Computed values

| crystal | space group | theory | remark | result | experiment |
|---|---|---|---|---|---|
| zinc tin nitride | Pmc21 | HSE06 | - | calculated band gap Eg 1.35 eV | - |
| K4BaV2S8 | Ibam | r²SCAN+rVV10 | - | ΔEf -1.50 eV per atom | - |
| Cs4Ti4Ge3O16 | R3m | HSE06 | - | calculated band gap Eg 4.97 eV | - |
| Nd2TiO2Se3 | C2221 | r²SCANh | 4f levels left out | calculated band gap Eg 1.17 eV | - |
| Tl2I4O3 | Cm | r²SCAN+rVV10 | - | pressure dependence of the mean index of refraction d⟨n⟩/dP 93.13 10⁻³ per GPa; max. stress optical coefficient (SOC) 130.74 per TPa; maximum M2 (longitudinal acoustic mode) 522.4 10⁻¹⁵ s³/kg; Brillouin figure (n⁷p²/ρv)_max 5977.3 10⁻⁹ m² s/kg | - |
| tetragonal perovskite potassium chromium trifluoride | - | r²SCAN+rVV10 | - | volume per atom 14.3 Å3/atom | volume = 14.69 Å³/atom (diffraction) |
| Be2GeO4 | P-1 | HSE06 | - | calculated smallest direct gap 5.65 eV; density 3.89 g/cc; energy relative to competing phases 44 meV atom⁻¹ | Be2GeO4 (R-3): density = 3.868 g/cm³ |
| Nb2O | P-31m | r2SCAN | - | volume per atom 13.7 Å3/atom | - |